First-principles data

tetragonal HfO₈Si₂Th (I4̄m2, #119) | LDA | longitudinal speed of sound in a polycrystal: 6.714 km/s | transverse speed of sound in a polycrystal: 3.378 km/s | elastic Debye temperature: 495.9 K
monoclinic Al₂As₅Ga₂In₂Sb (C2, #5) | MACE-MPA-0 (machine-learned potential) | longitudinal speed of sound in a polycrystal: 4.416 km/s | transverse speed of sound in a polycrystal: 2.353 km/s | elastic Debye temperature: 262.5 K
In2GaAlSbAs3 (Pmm2) | LDA | longitudinal speed of sound in a polycrystal: 4.424 km/s | transverse speed of sound in a polycrystal: 2.438 km/s | elastic Debye temperature: 272.5 K
trigonal Ge₄Si₅Sn₃ (P31m, #157) | GFN1-xTB (tight binding) | longitudinal speed of sound in a polycrystal: 4.869 km/s | transverse speed of sound in a polycrystal: 2.441 km/s | elastic Debye temperature: 277.7 K
cubic caesium cadmium chloride | PET-MAD-S 1.6 (machine-learned potential) | longitudinal speed of sound in a polycrystal: 3.744 km/s | transverse speed of sound in a polycrystal: 2.052 km/s | elastic Debye temperature: 221.7 K
diamond-cubic germanium | r2SCAN | longitudinal speed of sound in a polycrystal: 5.225 km/s | transverse speed of sound in a polycrystal: 3.218 km/s | elastic Debye temperature: 372.6 K [observed: longitudinal speed of sound = 5400 m/s, transverse speed of sound = 3.207 km/s (cubic, 0 K), Debye temperature = 360 K (approximate value)]
fcc nickel | EAM (force field) | longitudinal speed of sound in a polycrystal: 5.726 km/s | transverse speed of sound in a polycrystal: 3.064 km/s | elastic Debye temperature: 459.5 K [observed: longitudinal speed of sound = 5850 m/s, transverse speed of sound = 2.989 km/s (polycrystal, ultrasonic), Debye temperature = 441 K (calorimetric, limit at 0 K)]
monoclinic AlAs₃Ga₃In₂Sb₃ (Cm, #8) | MACE-MPA-0+D3(BJ) (machine-learned potential) | longitudinal speed of sound in a polycrystal: 4.099 km/s | transverse speed of sound in a polycrystal: 2.180 km/s | elastic Debye temperature: 240.4 K
triclinic SSe₃Te₂Zn₆ (P1, #1) | PBEsol | longitudinal speed of sound in a polycrystal: 4.310 km/s | transverse speed of sound in a polycrystal: 2.341 km/s | elastic Debye temperature: 280.6 K
zinc-blende cadmium sulphide | PET-OMat-S (machine-learned potential) | longitudinal speed of sound in a polycrystal: 4.129 km/s | transverse speed of sound in a polycrystal: 2.009 km/s | elastic Debye temperature: 226.4 K [observed: CdS (P63mc): longitudinal speed of sound = 4.5 km/s (300 K), transverse speed of sound = 1.79 km/s; CdS (wurtzite, P63mc): Debye temperature = 219 K (0 K)]
monoclinic AlAsGaInSb₂ (Pm, #6) | PET-OMat-S+D3(BJ) (machine-learned potential) | longitudinal speed of sound in a polycrystal: 4.123 km/s | transverse speed of sound in a polycrystal: 2.266 km/s | elastic Debye temperature: 245.5 K
monoclinic AsGa₂In₂P₂Sb (Pm, #6) | PET-MAD-S 1.6+D3(BJ) (machine-learned potential) | longitudinal speed of sound in a polycrystal: 4.541 km/s | transverse speed of sound in a polycrystal: 2.524 km/s | elastic Debye temperature: 285.4 K
cubic antiperovskite OPbSr₃ | MACE-MPA-0 (machine-learned potential) | longitudinal speed of sound in a polycrystal: 3.937 km/s | transverse speed of sound in a polycrystal: 2.414 km/s | elastic Debye temperature: 261.4 K
antiperovskite Ca3SnO (Pm-3m) | PBEsol (remark: doubtful) | longitudinal speed of sound in a polycrystal: 5.667 km/s | transverse speed of sound in a polycrystal: 3.530 km/s | elastic Debye temperature: 414.4 K
vacancy-ordered double perovskite cesium tin(IV) chloride | SevenNet-0 (machine-learned potential) | longitudinal speed of sound in a polycrystal: 1.819 km/s | transverse speed of sound in a polycrystal: 0.874 km/s | elastic Debye temperature: 89.65 K
zinc-blende CdTe (F-43m) | bond-order (force field) | longitudinal speed of sound in a polycrystal: 3.150 km/s | transverse speed of sound in a polycrystal: 1.642 km/s | elastic Debye temperature: 168.7 K [observed: longitudinal speed of sound = 3.4 km/s (zincblende, 300 K), transverse speed of sound = 1.7 km/s (zincblende, 300 K), Debye temperature = 162 K]
tetragonal Ge₅N₈Si (I4̄, #82) | PBEsol | longitudinal speed of sound in a polycrystal: 7.976 km/s | transverse speed of sound in a polycrystal: 4.429 km/s | elastic Debye temperature: 660.3 K
orthorhombic Al₂Ga₅InP₆Sb₂ (Fmm2, #42) | GFN1-xTB (tight binding) | longitudinal speed of sound in a polycrystal: 5.143 km/s | transverse speed of sound in a polycrystal: 2.755 km/s | elastic Debye temperature: 318.9 K
orthorhombic Al₄As₆GaIn (C222, #21) | GFN1-xTB (tight binding) | longitudinal speed of sound in a polycrystal: 4.559 km/s | transverse speed of sound in a polycrystal: 2.251 km/s | elastic Debye temperature: 266.0 K
rhombohedral Cd₂O₆SnTi (R3, #146) | PBEsol | longitudinal speed of sound in a polycrystal: 5.755 km/s | transverse speed of sound in a polycrystal: 2.689 km/s | elastic Debye temperature: 389.0 K
SiGe3C4 (P-43m) | PBEsol | longitudinal speed of sound in a polycrystal: 8.757 km/s | transverse speed of sound in a polycrystal: 5.478 km/s | elastic Debye temperature: 796.4 K
AlN (F-43m) | PET-OMat-S (machine-learned potential) | longitudinal speed of sound in a polycrystal: 10.58 km/s | transverse speed of sound in a polycrystal: 6.268 km/s | elastic Debye temperature: 939.0 K [observed: AlN (P63mc): longitudinal speed of sound = 11 km/s, transverse speed of sound = 6.27 km/s (typical polycrystalline ceramic, density 3.23 g/cm3), Debye temperature = 1150 K (298 K)]
Li4Ga4Si3Ge (P-43m) | PBEsol | longitudinal speed of sound in a polycrystal: 5.680 km/s | transverse speed of sound in a polycrystal: 3.439 km/s | elastic Debye temperature: 440.2 K
In3GaAs2Sb2 (Fmm2) | PET-MAD-S 1.6 (machine-learned potential) | longitudinal speed of sound in a polycrystal: 3.862 km/s | transverse speed of sound in a polycrystal: 2.111 km/s | elastic Debye temperature: 225.5 K
cubic AlGa₆InSb₈ (F4̄3m, #216) | PET-OMat-S (machine-learned potential) | longitudinal speed of sound in a polycrystal: 3.845 km/s | transverse speed of sound in a polycrystal: 2.264 km/s | elastic Debye temperature: 238.1 K
hexagonal iron palladium (FePd) (P6₃/mmc, #194) | PBEsol | longitudinal speed of sound in a polycrystal: 5.325 km/s | transverse speed of sound in a polycrystal: 2.651 km/s | elastic Debye temperature: 374.3 K
InAlGaN3 (Cm) | PET-OMAD-S (machine-learned potential) | longitudinal speed of sound in a polycrystal: 6.945 km/s | transverse speed of sound in a polycrystal: 3.795 km/s | elastic Debye temperature: 545.7 K
tetragonal GeSi₂Sn₅ (I4̄2m, #121) | PET-OMat-S (machine-learned potential) | longitudinal speed of sound in a polycrystal: 4.079 km/s | transverse speed of sound in a polycrystal: 2.406 km/s | elastic Debye temperature: 253.9 K
Co3Au (Pm-3m) | MACE-MPA-0 (machine-learned potential) | longitudinal speed of sound in a polycrystal: 4.883 km/s | transverse speed of sound in a polycrystal: 2.616 km/s | elastic Debye temperature: 373.0 K
CsI (Fm-3m) | LDA | longitudinal speed of sound in a polycrystal: 2.245 km/s | transverse speed of sound in a polycrystal: 1.114 km/s | elastic Debye temperature: 99.84 K [observed: CsI (CsCl type, Pm-3m): longitudinal speed of sound = 2.225 km/s (286 K, Hill average from single-crystal constants, ultrasonic pulse), transverse speed of sound = 1.276 km/s (286 K, Hill average of single-crystal elastic constants, ultrasonic pulse); CsI (Pm-3m): Debye temperature = 125.6 K (from elastic constants, elastic constants at 4.2 K)]
In2AlGaS6 (R3) | LDA | longitudinal speed of sound in a polycrystal: 5.578 km/s | transverse speed of sound in a polycrystal: 2.743 km/s | elastic Debye temperature: 341.9 K
GaAl5AsP5 (Pmm2) | PET-OMat-S (machine-learned potential) | longitudinal speed of sound in a polycrystal: 7.037 km/s | transverse speed of sound in a polycrystal: 4.035 km/s | elastic Debye temperature: 481.5 K